Simulation summary

Compound, Space group, System, Functional, Remark, Result, observed
YTaN2O, Pmc21, -, evGW@r2SCAN, -, computed min. direct gap 3.186 eV, "YTaN2O (alloy, Pnma): band gap = 2.1 eV (diffuse reflectance)"
Nb2V2Au3, P3m1, -, mTASK, not the ground state; doubtful, mean density of states in a window of roughly ±0.4 eV centred on EF 0.826 states/eV per atom; spin polarization ratio near the Fermi energy 7.45 %; maximum local spin moment 2.720 Bohr magnetons, -
tetragonal Ge₃Si, #115, -, PBEsol, -, a 3.977 angstrom; c-axis length 5.609 angstrom; ρ 4.604 g/cm^3; average nearest-neighbor distance ⟨dNN⟩ 2.424 angstrom; shortest Ge–neighbor distance in the first coordination shell 2.415 angstrom; maximum distance from Ge to its first-shell neighbors 2.452 angstrom, -
tetragonal Ga₄InSb₅, #82, -, PET-OMAD-S (machine-learned potential), -, lowest Γ-point phonon frequency excluding acoustic modes (imaginary reported as negative) 54.27 cm-1; directionally averaged lattice thermal conductivity κL at 300 K 12.17 W m⁻¹ K⁻¹; κ_lat ⊥ c at 300 K 12.37 W m⁻¹ K⁻¹; phonon thermal conductivity along the c-axis at 300 K 11.78 W m⁻¹ K⁻¹; directionally averaged lattice thermal conductivity at 300 K without isotope scattering 12.27 W m⁻¹ K⁻¹, "Ga0.8In0.2Sb (alloy, F-43m): thermal conductivity = 0.068 W/(cm K) (polycrystal, 300 K)"
cubic TiHf₃CN₃, #221, -, r²SCAN, -, cell volume per atom 11.3 Å3/atom, -
Pd3Cd2, I4/mmm, -, LDA, -, mean density of states in a window of roughly ±0.2 eV centred on EF 0.311 states/eV per atom, -
RhPt3, Pmmm, -, PBEsol, -, ρ(300 K) 9.7 micro-ohm cm, -
orthorhombic Hg₃CdTe₄, #38, +5.4% shear strain between [001] and [100], PBEsol, without LO-TO splitting, highest Γ-point phonon frequency 146 cm-1, -